C28H16N2 (C2/c) was studied in r2SCAN+D3(BJ) (remark: doubtful), where its hole mass (harmonic mean over directions) equals 4.683 m_e.

InAl5AsSb5 (No. 156) was studied in OFR2, where its hole mass (harmonic mean over directions) equals 0.176 m_e.

Within r²SCAN, TiPo (No. 194) is found to have an energy of formation of -0.05 eV/atom.

Within r2SCAN+SOC, Ta3Ru4Zn (No. 166) is found to have an energy of formation of -0.48 eV/atom.

Within GGA-PBEsol, Cr3Si-type Nb3Si (under biaxial strain of -0.75% in the (001) plane) is found to have a density of states within about 0.2 eV of the Fermi level of 1.279 states/eV per atom, an energy relative to the unstrained cell of 2.383 meV/atom and a mean in-plane stress, positive in tension of -2.851 GPa.

Within SevenNet-l3i5+D3(BJ) (machine-learned potential), InAl5NAs5 (No. 25) is found to have a shear modulus (Hill average) of 28.63 GPa, a Young's modulus (Hill average) of 76.59 GPa, a Poisson's ratio (Hill average) of 0.337, a Vickers hardness (empirical estimate) of 4.324 GPa, a longitudinal speed of sound in a polycrystal of 5.283 km/s and a transverse speed of sound in a polycrystal of 2.617 km/s.

antiferrodistortive SrTiO3 ((001) in-plane biaxial strain of -3%, no out-of-plane cell relaxation) was studied in WC, where its theoretical band gap equals 2.21 eV. Measurements on unstrained SrTiO3 (perovskite, I4/mcm) find a band gap of 3.26 eV (single crystal, 3 K, optical absorption).

CsRbCa2As2 (P4mm) was studied in PET-OMat-S (machine-learned potential), where its energy of formation equals -0.85 eV/atom.